Crystal	Space group	System	Method	Remark	Result	expt.
phenacite-type Ge3N4	-	germanium-site lithium (LiGe), 1 out of 18	DD-RSH-CAM	doubtful	theoretical widest DOS gap near the Fermi level EF 2.265 eV	-
BaAu2SiSe4	No. 23	neutral selenium vacancy (VSe), supercell size: 32 atoms	PBEsol	-	theoretical widest DOS gap near the Fermi level EF 0.917 eV; theoretical ε(lowest unoccupied) − ε(highest occupied) 0.917 eV	-
AgTl2I3	R-3	-	HSEsol	-	theoretical widest DOS gap near the Fermi level EF 2.963 eV; theoretical ε(lowest unoccupied) − ε(highest occupied) 2.963 eV	-
ordered Cd0.5Hg0.5S0.5Se0.5	No. 8	neutral sulfur vacancy (VS) (site 2 of 4), supercell size: 32 atoms	r2SCAN	-	theoretical widest DOS gap near the Fermi level EF 0.839 eV; theoretical ε(lowest unoccupied) − ε(highest occupied) 0.839 eV	-
Cd2P3I	No. 15	-	HISS	-	theoretical widest DOS gap near the Fermi level EF 2.180 eV; theoretical ε(lowest unoccupied) − ε(highest occupied) 2.180 eV	band gap 1.74 eV (powder)
ordered In0.25Al0.75P0.25As0.75	No. 25	indium-site magnesium (MgIn), 1 out of 4	DD-RSH-CAM	doubtful: the moment doesn't fit the electron count, so bands are partly filled on this k-mesh	theoretical widest DOS gap near the Fermi level EF 1.471 eV; theoretical ε(lowest unoccupied) − ε(highest occupied) 0.000 eV; total spin magnetic moment of the cell 0.750 μ_B; largest local magnetic moment (spin contribution) 0.120 μ_B	-
rubidium titanium oxide (Rb2Ti6O13)	No. 12	neutral titanium vacancy (VTi) (site 2 of 3), supercell size: 42 atoms	HSE06	doubtful	theoretical widest DOS gap near the Fermi level EF 1.572 eV	-
LaAgSeTe	R-3m	-	HSE06	-	theoretical widest DOS gap near the Fermi level EF 2.197 eV; theoretical ε(lowest unoccupied) − ε(highest occupied) 2.197 eV	-
Ti2Pt3S5Se5	No. 1	titanium-site tantalum (TaTi) (next to 3 S and 3 Se), 1 out of 4	HSE06+D3(BJ)	-	theoretical widest DOS gap near the Fermi level EF 0.585 eV; theoretical ε(lowest unoccupied) − ε(highest occupied) 0.000 eV	-
strontium lanthanum silver selenide (SrLaAgSe3)	No. 63	-	HSE06	-	theoretical widest DOS gap near the Fermi level EF 2.311 eV; theoretical ε(lowest unoccupied) − ε(highest occupied) 2.311 eV	-
Zn2PN3	No. 36	-	HLE17	-	theoretical widest DOS gap near the Fermi level EF 3.347 eV; theoretical ε(lowest unoccupied) − ε(highest occupied) 3.347 eV	band gap 3.8 eV (powder, 295 K, diffuse reflectance)
cubic perovskite CsVF3	-	neutral fluorine vacancy (Vac_{F}), supercell size: 40 atoms	PBEsol0	-	theoretical widest DOS gap near the Fermi level EF 2.386 eV; theoretical ε(lowest unoccupied) − ε(highest occupied) 2.386 eV; total spin magnetic moment of the cell 1 μ_B; largest local magnetic moment (spin contribution) 2.827 μ_B	-